Computed values

MnB4O7 in F-43m / r²SCAN / volume: 8.6 Å³/atom
chalcopyrite lithium gallium telluride in I-42d / r2SCAN+D4 / volume: 29.6 Å³/atom
Mg13Ni2Sn2 in Immm / r²SCAN / volume: 20.9 Å³/atom
Lu2CrO6 in Ccce / r²SCAN / volume: 11.9 Å³/atom
Rb3SbAs6 in R3 / r²SCAN / volume: 41.0 Å³/atom
Sr2CoAl2O7 in P-421m / r²SCAN / volume: 14.1 Å³/atom
CdThV2O8 in I-4m2 / r2SCAN+rVV10 / volume: 13.8 Å³/atom
KNi2O4 in R-3m / r2SCAN+rVV10 / volume: 12.3 Å³/atom
Na4MnOF4 in P4/nmm / r²SCAN / volume: 11.7 Å³/atom
LiMnVO4 in I-4 / r2SCAN+U / volume: 13.6 Å³/atom [lab value: LiMnVO4 (Cmcm): volume = 11.45 Å³/atom (297 K, diffraction)]
Ti2O3(SO4) in Cccm / HSE / volume: 17.8 Å³/atom
Sr2TiGeO6 in P4/mmm / r²SCAN / volume: 11.5 Å³/atom
K2PtF4 in P4/mmm / r2SCAN+rVV10 / volume: 17.6 Å³/atom
Co2TiO4 in R3m / r2SCAN+U+rVV10 / volume: 10.7 Å³/atom
1T-iridium ditelluride / r2SCAN+D4 / volume: 24.4 Å³/atom [lab value: IrTe2 (C2): volume = 23.77 Å³/atom (100 K, diffraction)]
K2SrSn4 in Cmcm / GGA-PBE / volume: 45.9 Å³/atom
Na2CuO3 in P-1, spin-unpolarized / r²SCAN / volume: 11.7 Å³/atom
MgMn2Ni3As3 in Imm2 / r²SCAN / volume: 15.0 Å³/atom
ringwoodite (magnesium orthosilicate) / r²SCAN / volume: 9.3 Å³/atom [lab value: volume = 9.36 Å³/atom (diffraction)]
Zr3Pd in I-42m / r²SCAN / volume: 21.0 Å³/atom
YNiAl4 in Cmcm / r²SCAN / volume: 17.0 Å³/atom
Na2CrCl4 in Ibam / r2SCAN+U / volume: 23.8 Å³/atom [lab value: Na2CrCl4 (P21/c): volume = 22.69 Å³/atom (diffraction)]
Cs2PbBrF5 in Cm / r2SCAN+rVV10 / volume: 23.8 Å³/atom
poitevinite (CuSO4·H2O) / GGA-PBE / volume: 10.5 Å³/atom [lab value: volume = 9.69 Å³/atom (100 K, diffraction)]